DFT results

crystal, space group, system, theory, remark, result, experiment
BaCdIn3, #119, -, r2SCAN meta-GGA, -, lowest ω_opt(Γ) (< 0 if imaginary) 32.89 cm-1, -
TlSe3Cl, #160, -, SevenNet-l3i5 (machine-learned potential), doubtful: it relaxed to a cell whose proportions differ from the given one's by over 8%, formation energy from the elements -0.23 eV atom⁻¹, -
ordered SnSe0.5Te0.5, #166, -, PET-OMat-S (machine-learned potential), -, lowest ω_opt(Γ) (< 0 if imaginary) -37.12 cm-1, -
TiTeHI, #160, on the lattice of TiSeHI, HSE06+D3, -, calculated band-gap energy 1.34 eV, -
LaCuSe2, R-3m, -, DFT-LDA, -, cell volume per atom 31.6 Å³ per atom, LaCuSe2 (P21/c): volume = 23.06 Å³/atom (diffraction)
ZrHfMo, #156, -, r2SCAN meta-GGA, -, mass per unit volume 10.28 g/cm^3; mean nearest-neighbour distance 2.846 angstrom; cell length a 4.697 angstrom; lattice parameter c 3.090 angstrom; avg. NN distance at the Hf site (14 neighbors) 3.143 angstrom, -
beta-tellurium trioxide, -, -, DFT (PBEsol), without LO-TO splitting, maximum zone-center phonon frequency (no LO-TO splitting) 787 cm-1, -
Mn2Fe2Ni, I4mm, "+1% uniaxial strain along [001], other dimensions held", MEAM (force field), -, lowest ω_opt(Γ) (< 0 if imaginary) 91.03 cm-1, -
Ta3Rh5, #65, "+1.6% biaxial strain in the (001) plane, other dimensions held", DFT (PBEsol), -, lowest ω_opt(Γ) (< 0 if imaginary) 95.88 cm-1, -
Ba2AuCu2, #166, on the lattice of Ba2RhCu2, r2SCAN meta-GGA, -, mean nearest-neighbour distance 2.783 angstrom; avg. NN distance at the Au site (6 neighbors) 2.556 angstrom, -
Ga4C3, #166, +1.6% biaxial strain in the (0001) plane, PET-OMat-S (machine-learned potential), -, lowest ω_opt(Γ) (< 0 if imaginary) 85.32 cm-1, -
HgMoO4, C2/c, -2.4% biaxial strain in the (100) plane, WC, -, calculated lowest direct band-gap energy E_dir 2.438 eV, -
1T-niobium ditelluride, -, -0.5% uniaxial strain along [1-100], HSE06+D3(BJ), -, cell volume per atom 23.9 Å³ per atom, unstrained NbTe2 (C2/m): volume = 26.20 Å³/atom (diffraction)
Al4PAsSb2, #160, +1.2% shear strain between [1-100] and [11-20], SOGGA11, -, calculated band-gap energy 0.00 eV, -
Al4PAs2Sb, #111, -, r2SCAN meta-GGA, -, cell volume per atom 23.8 Å³ per atom, -
TeSe3O8, #5, -, DFT (PBEsol), -, Debye temperature derived from elastic moduli 276.2 K, -
Ga6As5Sb, #25, -, PET-OMat-S+D3(BJ) (machine-learned potential), -, formation energy from the elements -0.24 eV atom⁻¹, -
Cs3AgF4, Immm, -, DFT (PBEsol), -, average high-frequency dielectric constant 2.669; isotropically averaged refractive index n(λ → ∞) 1.634, -
YTiN, P4/nmm, -, HSE06 hybrid DFT, -, formation energy from the elements -1.20 eV atom⁻¹, -
TaIn3, #139, -, BEEF-vdW, -, average DOS within approximately ±0.2 eV of the Fermi level 0.364 states/eV per atom; mean Fermi velocity ⟨vF⟩ 3.411 10⁵ m/s, -
LaMnSbO6, #149, "-3% biaxial strain in the (10-10) plane, other dimensions held", optB86b-vdW+U, -, highest spin moment of any atom 2.950 μ_B, -
LaCoPoO6, #149, -, Hartree-Fock, -, cell volume per atom 13.7 Å³ per atom, -
ZrNi2Ag3, P6/mmm, on the lattice of ZrNi2Zn3, PET-OMat-S (machine-learned potential), without LO-TO splitting, maximum zone-center phonon frequency (no LO-TO splitting) 424 cm-1, -
ZrTiCu, #129, -, r²SCAN+SOC, -, calculated band-gap energy 0.00 eV, -